How well do first-principles methods describe C8H10O4 (P-1)?

Volume
- calculated, r2SCAN+rVV10: 8.68 Å³/atom
- measured: 9.64 Å³/atom (213 K, diffraction)
- measured: 9.46 Å³/atom (213 K, diffraction)
- measured: 9.33 Å³/atom (293 K, diffraction)
- measured: 8.81 Å³/atom (100 K, diffraction)